{"compound": "Ca4PSbO", "space_group": "I4mm", "system": "-0.8% biaxial strain in the (001) plane", "method": "SevenNet-l3i5 (machine-learned potential)", "average volume per atom [Å3/atom]": 24.0}
{"compound": "PtIr", "space_group": "R-3m", "system": "(10-10)-plane biaxial strain: +3%", "method": "r2SCAN", "average volume per atom [Å3/atom]": 15.3}
{"compound": "Sn2TiS6", "space_group": "P-3m1", "system": "(0001)-plane biaxial strain: -1.6%", "method": "CHGNet 0.3.0+D3(BJ) (machine-learned potential)", "average volume per atom [Å3/atom]": 20.7}
{"compound": "ordered Ge1.5Si1.5N4", "space_group": "Pm", "system": "(100)-plane biaxial strain: +1%", "method": "PET-MAD-S 1.6+D3(BJ) (machine-learned potential)", "average volume per atom [Å3/atom]": 11.4}
{"compound": "Ru2FeSn", "space_group": "Fm-3m", "method": "BLYP", "average volume per atom [Å3/atom]": 15.9, "experimental value": "volume = 14.91 Å³/atom (diffraction)"}
{"compound": "HfZr2TaO8", "space_group": "P-4m2", "system": "-3% biaxial strain in the (100) plane", "method": "PET-OMAD-S (machine-learned potential)", "average volume per atom [Å3/atom]": 10.4}
{"compound": "WTiO5", "space_group": "I4mm", "method": "PBEsol+U", "average volume per atom [Å3/atom]": 17.5}
{"compound": "ordered Hf0.5Ti0.5S2", "space_group": "P-3m1", "system": "(0001)-plane biaxial strain: +2%", "method": "optB88-vdW", "average volume per atom [Å3/atom]": 21.5}
{"compound": "CdZnS2", "space_group": "P3m1", "system": "+3% uniaxial strain along [11-20]", "method": "PBE", "average volume per atom [Å3/atom]": 23.3}
{"compound": "BeZn3Te4", "space_group": "Pm", "method": "MACE-MPA-0 (machine-learned potential)", "average volume per atom [Å3/atom]": 28.0}
{"compound": "Ge2Si", "space_group": "P-3m1", "method": "PBE", "average volume per atom [Å3/atom]": 22.7}
{"compound": "Sc3Si2N3O4", "space_group": "I-4m2", "system": "external pressure of 2.5 GPa", "method": "PBEsol", "average volume per atom [Å3/atom]": 9.3}
{"compound": "ordered Mg0.5Zn0.5O", "space_group": "Pmn2_1", "method": "PET-OMat-S (machine-learned potential)", "average volume per atom [Å3/atom]": 12.3}
{"compound": "Ti3Lu4O12", "space_group": "R-3", "system": "external pressure of 4 GPa", "method": "r2SCAN", "average volume per atom [Å3/atom]": 10.9}
{"compound": "hexagonal tungsten(VI) oxide", "space_group": "P6/mmm", "method": "PBEsol", "average volume per atom [Å3/atom]": 15.1, "experimental value": "volume = 14.99 Å³/atom (diffraction)"}
{"compound": "beta-silicon nitride", "system": "(0001)-plane biaxial strain: -0.75%", "method": "PBE+D3", "average volume per atom [Å3/atom]": 10.4, "experimental value": "unstrained Si3N4 (P63/m): volume = 10.39 Å³/atom (200 K, diffraction)"}